revPBE run on nickel monosilicide, film with its surfaces parallel to the (001) planes, approximately 8 Å thick, with Al on the outermost Si sites (remark: doubtful) finished: mean density of states in a window of roughly ±0.2 eV centred on EF = 0.355 states/eV per atom
PBEsol run on cupric oxide [No. 131], (101) facet, film 7.6 angstroms in thickness finished: mean density of states in a window of roughly ±0.2 eV centred on EF = 0.692 states/eV per atom
r2SCAN run on Ag3Pt [No. 221], (111) facet, film 6.9 angstroms in thickness (remark: doubtful) finished: mean density of states in a window of roughly ±0.2 eV centred on EF = 0.182 states/eV per atom
r2SCAN run on lithium, film with its surfaces parallel to the (110) planes, thickness t ≈ 7 Å finished: mean density of states in a window of roughly ±0.2 eV centred on EF = 0.476 states/eV per atom
PBEsol run on CaCd2La, film with its surfaces parallel to the (110) planes, approximately 11 Å thick, with Y on the outermost Ca sites finished: mean density of states in a window of roughly ±0.2 eV centred on EF = 1.008 states/eV per atom
rev-vdW-DF2 run on MoReS4 [No. 51], nanosheet, thickness 1 layer finished: mean density of states in a window of roughly ±0.2 eV centred on EF = 0.526 states/eV per atom
PBEsol run on pyrite-type palladium diantimonide, (001) facet, film 9.7 angstroms in thickness finished: mean density of states in a window of roughly ±0.2 eV centred on EF = 0.438 states/eV per atom
PBEsol run on BaNiS2 [No. 129], (100) facet, film 8.7 angstroms in thickness (remark: doubtful) finished: mean density of states in a window of roughly ±0.2 eV centred on EF = 0.683 states/eV per atom
PBEsol run on AsCuGaPt [No. 156] finished: mean density of states in a window of roughly ±0.2 eV centred on EF = 0.362 states/eV per atom, Fermi-surface average of vF = 7.050 10⁵ m/s
PBEsol run on AlTa [No. 123], (110) facet, film 9.9 angstroms in thickness finished: mean density of states in a window of roughly ±0.2 eV centred on EF = 0.569 states/eV per atom
PBE run on SbVSe4 [Imma], (110) surface, 5.2 Å film (remark: doubtful) finished: mean density of states in a window of roughly ±0.2 eV centred on EF = 0.402 states/eV per atom
optB86b-vdW run on Li2MgTl [Fm-3m], (110) surface, 9.4 Å film finished: mean density of states in a window of roughly ±0.2 eV centred on EF = 0.417 states/eV per atom
LDA run on VW [Cmmm], (010) surface, 4.4 Å film finished: mean density of states in a window of roughly ±0.2 eV centred on EF = 1.399 states/eV per atom
WC run on B1 zirconium nitride, (110) facet, film 11.4 angstroms in thickness finished: mean density of states in a window of roughly ±0.2 eV centred on EF = 0.422 states/eV per atom
PW91 run on CuAu-type NiPt finished: mean density of states in a window of roughly ±0.2 eV centred on EF = 1.459 states/eV per atom, Fermi-surface average of vF = 3.158 10⁵ m/s, degree of spin polarisation around EF = -53.76 %, highest spin moment of any atom = 0.756 μ_B [experiment: Ni0.5Pt0.5 (alloy, Fm-3m): ordered moment 0.28 μB (for Ni, magnetic diffuse neutron scattering)]
vdW-DF run on Ga3Pd7 [No. 12], (010) facet, film 8.2 angstroms in thickness finished: mean density of states in a window of roughly ±0.2 eV centred on EF = 0.411 states/eV per atom
PBEsol run on alumina, film with its surfaces parallel to the (0001) planes, approximately 9 Å thick, with V on the outermost Al sites finished: mean density of states in a window of roughly ±0.2 eV centred on EF = 0.510 states/eV per atom, degree of spin polarisation around EF = 100 %
PBEsol run on Au2In3Sn [R-3m], (10-11) surface, 8.0 Å film (remark: doubtful) finished: mean density of states in a window of roughly ±0.2 eV centred on EF = 0.405 states/eV per atom
LDA run on Ta2AsP, (010) film, about 8 Å thick ({100} on the underlying tetragonal axes), with Bi for the outermost As finished: mean density of states in a window of roughly ±0.2 eV centred on EF = 0.445 states/eV per atom
LDA run on AlGa [No. 39], (100) facet, film 13.7 angstroms in thickness (remark: doubtful) finished: mean density of states in a window of roughly ±0.2 eV centred on EF = 0.232 states/eV per atom
PBE run on RuCu2 [I4/mmm], (001) surface, 11.6 Å film finished: mean density of states in a window of roughly ±0.2 eV centred on EF = 0.953 states/eV per atom
LDA run on Ni4As3Bi [Imm2], (100) surface, 7.3 Å film finished: mean density of states in a window of roughly ±0.2 eV centred on EF = 0.554 states/eV per atom
BLYP run on AsFe2LaN [No. 63] finished: mean density of states in a window of roughly ±0.2 eV centred on EF = 0.605 states/eV per atom
PBEsol run on RhCo2 [P-3m1], (10-10) surface, 9.0 Å film finished: mean density of states in a window of roughly ±0.2 eV centred on EF = 1.328 states/eV per atom, degree of spin polarisation around EF = -46.48 %, highest spin moment of any atom = 1.971 μ_B